Simulation summary

VWCo2Sb2 [P-4m2, No. 115] was studied in MACE-MPA-0 (machine-learned potential), where its bulk modulus equals 153 GPa. SnGeSTe [Pm] was studied in rev-vdW-DF2, where its bulk modulus equals 33 GPa. MgTiRuIr [F-43m, No. 216] was studied in GGA-PBEsol, where its bulk modulus equals 200 GPa. HgF2 [Fm-3m] was studied in PET-OMAD-S (machine-learned potential), where its bulk modulus equals 105 GPa. Experimentally, HgF2 (Fm-3m) has a bulk modulus of 94.4 GPa (powder, high-pressure X-ray diffraction). Within r²SCAN, Au6Zn2Cu [P-1, No. 2] is found to have a bulk modulus of 142 GPa. Within PET-OMat-S+D3(BJ) (machine-learned potential), ordered LuSBr0.5I0.5 [Pmm2, No. 25] is found to have a bulk modulus of 29 GPa. Within HSE, LaCu2Si [R-3m, No. 166] is found to have a bulk modulus of 88 GPa. Within HSE, SrMgPO4F [C2/c, No. 15] is found to have a bulk modulus of 95 GPa.